Calculations on Pb$_3$C$_2$Ge in Imm2, No. 44 with PBE (remark: doubtful: it includes the strain energy of another functional's geometry) yield a formation energy of 1.10 eV/atom. With HSEsol, we obtain for an ultrathin sheet of TiZrSn$_2$S$_8$ an ionization energy of 7.13 eV. When HfN (Fm-3m) is measured, the volume is 11.53 Å³/atom (diffraction). With PBE, we obtain for rock-salt HfN in Fm-3m a volume of 11.8 Å³/atom. With PET-OMat-S (machine-learned potential), we obtain for Zn$_2$HgPAs in P4mm, No. 99 a formation energy of 0.08 eV/atom.